First-principles data

formula	symmetry	case	functional	remark	result	experiment
bcc Fe	Im-3m	-	r2SCAN meta-GGA	-	electronic DOS in a window of about ±0.4 eV centered on the Fermi energy 0.742 states/eV per atom; spin polarisation near the Fermi level -63.02 %; Voigt–Reuss–Hill shear modulus 63.31 GPa; VRH-averaged elastic modulus E 169.7 GPa; stiffness matrix element C11 222.0 GPa; stiffness matrix element C12 154.9 GPa	shear modulus 82 GPa (polycrystal, electrolytic), Young's modulus 200 GPa (α), C11 237 GPa (bcc, 250 K), C12 140 GPa (α, 298 K)
beta-Si3N4	P63/m	(0001) surface, 7.3 Å film	r2SCAN+D3(BJ)	-	ionisation energy 5.95 eV	-
AgP2BiS6	-	lead atom occupying a phosphorus lattice site (site 1 of 2) in a sheet, 1 in 6	r2SCAN meta-GGA	doubtful	workfunction 6.18 eV	-
Re4As6S3	R3m, rhombohedral	vanadium atom occupying a rhenium lattice site (next to 3 As, 3 Re and 3 S), 1 in 8	GGA-PBEsol	-	substitutional energy -0.06 eV	-
V2Cl2FBr3	-	two-dimensional crystal	r2SCAN meta-GGA	doubtful	highest spin moment of any atom 1.562 μB	-
titania(B)	C2/m, monoclinic	(1 0 0) surface, 11.6 Å film	GGA-PBE	-	ionisation energy 6.14 eV	TiO2 (anatase, I41/amd): ionisation energy 7.3 eV (valence band maximum relative to vacuum)
ordered Sn0.5Ge0.25Si0.25	P3m1, trigonal	-	GFN1-xTB (tight binding)	-	stiffness matrix element C44 17.80 GPa	-
Ag4Mg2Ge2Te5S3	P1, triclinic	-	DFT-LDA	doubtful: it includes the strain energy of another functional's geometry	enthalpy of mixing ΔH_mix from the Ama2 end members Ag2MgGeS4 and Ag2MgGeTe4 27.61 meV/atom	-
ordered Hf0.5Zr0.5S2	-	tantalum atom occupying a hafnium lattice site in a sheet, 16.7% Ta	r2SCAN meta-GGA	-	out-of-plane distance between the outermost atoms 2.911 Å; mean dopant-site bond length (CN = 6) 2.472 Å; relative variation of the area per atom -1.422 %	-
tin	P63/mmc, hexagonal	-	PET-OMAD-S (machine-learned potential)	-	volume 34.8 A^3/atom	Sn (I41/amd): volume 27.05 Å³/atom (diffraction)
niobium ditelluride	-	antimony atom occupying a niobium lattice site in a sheet, 1 in 12	GGA-PBE	-	substitutional energy 1.99 eV	-
Zn2CdF2Br4	I4/mmm, tetragonal	-	HSE06 hybrid DFT	-	calculated E_gap 2.93 eV	-
(1 1 0)-oriented rubidium bromide surface	Pm-3m, cubic	11.2 Å film	RPBE	-	calculated E_gap 3.87 eV	bulk RbBr (rock salt, Fm-3m): band gap 7.2 eV (mostly low-temperature values)
beta-HGaO2	-	tin atom occupying a gallium lattice site, 1 in 8	r2SCAN meta-GGA	-	calculated largest spacing between adjacent energy levels near the Fermi level 3.165 eV; calculated E_LUMO − E_HOMO 0.000 eV	HGaO2 (α, orthorhombic, Pnma): optical gap 5.27 eV (direct allowed, sol-gel film on quartz annealed at 300 C, UV-VIS absorption)
Hf2CoPt3Si4	Cm, monoclinic	-	GGA-PBEsol	-	enthalpy of formation -0.80 eV atom⁻¹	-
ordered In0.5Ga0.5Te	-	two-dimensional crystal	PBE+D4	doubtful	ionisation energy 5.25 eV	-
(0 0 1)-oriented Ti4VN5 surface	Immm, orthorhombic	14.8 Å film	DFT-LDA	-	workfunction 3.48 eV	-
CsCl-type PdMn	-	cobalt atom occupying a manganese lattice site, 1 in 16	PET-OMat-S (machine-learned potential)	-	substitutional energy 0.81 eV	-
(11-20)-oriented ordered Sn0.5Si0.5C surface	R3m, rhombohedral	10.0 Å film	GGA-PBEsol	-	calculated E_gap 0.40 eV	-
magnesium silicon nitride	R-3m, rhombohedral	lithium atom occupying a magnesium lattice site, 1 in 7	vdW-DF-cx	doubtful: it includes the strain energy of another functional's geometry	substitutional energy 1.58 eV	-
(0001)-oriented dipotassium oxide surface	P-3, trigonal	4.5 Å film	SevenNet-0 (machine-learned potential)	-	E_surf -0.07 J/m2	-
Li2AuCd	Fm-3m, cubic	mercury atom occupying a gold lattice site, 12.5% Hg	r2SCAN meta-GGA	-	electronic DOS in a window of about ±0.4 eV centered on the Fermi energy 0.284 states/eV per atom	-
LaB5C	P4mm, tetragonal	-	PET-MAD-S 1.6 (machine-learned potential)	-	lowest zone-center optical phonon frequency (negative if imaginary) 154.3 cm-1	-
ZnPb	Pm-3m, cubic	silver atom occupying a zinc lattice site, 1 in 16	GGA-PBE	-	electronic DOS in a window of about ±0.4 eV centered on the Fermi energy 0.452 states/eV per atom	-
antimony arsenide	R3m, rhombohedral	neutral missing antimony atom, 32-atom cell, As-rich	GGA-PBEsol	-	defect formation energy 1.60 eV	-
(10-10)-oriented ordered Zr0.5Hf0.5C surface	R-3m, rhombohedral	4.7 Å film	DFT-LDA	-	electronic DOS in a window of about ±0.2 eV centered on the Fermi energy 0.905 states/eV per atom	-
ZrPI	-	neutral missing zirconium atom in a sheet, 36-atom cell, from the pure elements	MACE-MPA-0 (machine-learned potential)	-	defect formation energy 4.00 eV	-
In2SbBi	P4mm, tetragonal	-	r2SCAN+D3(BJ)	-	calculated E_gap 0.00 eV	-
(0 0 1)-oriented MnP-type zirconium monotelluride surface	-	10.5 Å film	GGA-PBE	-	mean nearest-neighbour (NN) spacing 2.881 Å; film thickness t from the outermost nuclear positions 9.926 Å; shortest nearest-neighbor distance 2.837 Å	-
ordered Ga0.75Al0.25N	P-43m, cubic	silicon atom occupying an aluminum lattice site, 1 in 4	DFT-LDA	doubtful: it includes the strain energy of another functional's geometry	substitutional energy 1.90 eV	-
(1 1 0)-oriented ordered Mg0.5Zn0.5O surface	P4/mmm, tetragonal	4.2 Å film	HSE06@PBE	-	calculated minimum direct band gap 4.187 eV	Mg0.5Zn0.5O (alloy, P63mc): band gap 4.5 eV (film)
Cd3TeSe2	Cmc21, orthorhombic	-	MACE-MPA-0 (machine-learned potential)	-	volume 32.3 A^3/atom	-